cubic ScTiW₄ (F4̄3m, cubic) was studied in BEEF-vdW, where its cell volume per atom equals 18.0 Å³ per atom.
Within r2SCAN+SOC, tetragonal TaNb₂Mo₅ (I4/mmm, tetragonal) ((001) in-plane biaxial strain of -0.5%) is found to have an electronic density of states near the Fermi level (within about 0.2 eV) of 0.511 states/eV per atom, a strain energy of 1.141 meV per atom and an average in-plane stress (tensile positive) of -2.319 GPa.
Na2Tl3Br5 (C2/m) was studied in evGW0@r2SCAN, where its calculated direct gap Eg,dir equals 4.601 eV.
BaAgGa3 (I4mm) (+2.4% biaxial strain in the (001) plane, other dimensions held) was studied in GGA-PBEsol (remark: without LO-TO splitting), where its maximum zone-center phonon frequency (no LO-TO splitting) equals 156 1/cm.
hexagonal KH (P6₃/mmc, hexagonal) was studied in r²SCAN (remark: without LO-TO splitting), where its maximum zone-center phonon frequency (no LO-TO splitting) equals 834 1/cm.
InS (R-3m) (+3% shear strain between [11-20] and [0001]) was studied in rVV10 (remark: without LO-TO splitting), where its maximum zone-center phonon frequency (no LO-TO splitting) equals 277 1/cm. When unstrained InS (Pnnm) is measured, the highest zone-centre phonon is 317.6 cm⁻¹ (single crystal, 300 K, Raman scattering).
Within r²SCAN, tetragonal AgIn₃ (P4/mmm, tetragonal) is found to have a cell volume per atom of 23.2 Å³ per atom.
rhombohedral Ga₃AlAs₂Sb₂ (R3m, rhombohedral) was studied in GGA-PBEsol, where its a equals 4.179 Å, its unit-cell parameter c equals 40.85 Å, its mass per unit volume equals 5.076 g/cm³, its nearest-neighbor distance averaged over all atoms equals 2.519 Å, its smallest first-neighbour distance of gallium equals 2.460 Å and its longest Ga bond length in the first coordination shell equals 2.651 Å.
triclinic Zn₄Al₃GaP₄O₄ (P1, triclinic) was studied in MACE-MPA-0 (machine-learned potential), where its GH equals 35.14 GPa, its polycrystalline Young's modulus (Hill) equals 94.37 GPa, its maximum zone-centre vibrational frequency of the computational cell equals 594.0 1/cm, its ΔE_mix vs. Pca21 ZnGaPO and Pca21 ZnAlPO equals 1.390 meV per atom, its Poisson's ratio νH in the Hill approximation equals 0.343 and its vL (polycrystal) equals 6.099 km s⁻¹.
Within GGA-PBEsol, monoclinic LuScAl₄S₈ (C2/m, monoclinic) (cell parameters taken from LuScIn₄S₈) is found to have a calculated band gap of 0.00 eV.
wakefieldite (YVO₄) ((001) in-plane biaxial strain of -1.5%) was studied in r²SCAN, where its static dielectric constant κ equals 11.1. Experiment gives unstrained YVO4 (I41/amd) a static permittivity of 9.9 (polycrystal, microwave dielectric measurement).
Within DFT-LDA, trigonal CaAg₂Te₂ (P3̄m1, trigonal) is found to have a harmonic mean of the directional hole effective masses of 0.204 mₑ, a GH of 15.66 GPa, a polycrystalline Young's modulus (Hill) of 43.04 GPa, a C11 of 85.58 GPa and a C12 of 46.77 GPa.
cubic NaYRuH₆ (F4̄3m, cubic) ((111) in-plane biaxial strain of -0.8%) was studied in GGA-PBEsol, where its strain energy equals 0.566 meV per atom and its average in-plane stress (tensile positive) equals -1.238 GPa.
Within SevenNet-l3i5 (machine-learned potential), tetragonal RhCo₅ (P4/mmm, tetragonal) is found to have a C44 of 144.3 GPa, a Poisson's ratio νH in the Hill approximation of 0.352, a vL (polycrystal) of 5.806 km s⁻¹, an aggregate shear-wave velocity VS of 2.775 km s⁻¹ and a Debye temperature from elastic constants of 412.4 K.
Ti6AuTe2 (P-62m) was studied in SG4, where its cell volume per atom equals 17.9 Å³ per atom.
CaAt2 (P-3m1) was studied in HSE06+D3, where its cell volume per atom equals 44.8 Å³ per atom.